First-principles data

Formula  Symmetry  Case  Functional  Volume [Å^3/atom]  lab value
wurtzite gallium phosphide  P6₃mc  -  PET-MAD-S 1.6+D3(BJ) (machine-learned potential)  20  GaP (F-43m): volume 20.24 Å³/atom (diffraction)
TaVO₅  P2₁/m  ε_[100] = +0.5%, uniaxial  PBEsol  13  unstrained TaVO5 (Pnma): volume 16.19 Å³/atom (diffraction)
ordered Hf₀.₂₅Zr₀.₅Ti₀.₂₅Si  Pm  under biaxial strain of +2% in the (001) plane  PET-OMat-S (machine-learned potential)  17  -
trigonal magnesium bismuthide  -  -  PBE  29  -
LuNbO₄ (lutetium niobate)  P4̄m2  pressurized to 2.5 GPa  r²SCAN  11  -
MnRu₃  Pmmm  -  MACE-MPA-0 (machine-learned potential)  14  -
IrAgCuIn  Pmmm  under biaxial strain of -2.25% in the (001) plane  vdW-DF-C09  15  -
fergusonite lanthanum niobate  C2/c  under biaxial strain of -1.5% in the (001) plane  optB88-vdW  14  unstrained LaNbO4 (C2/c): volume 13.95 Å³/atom (diffraction)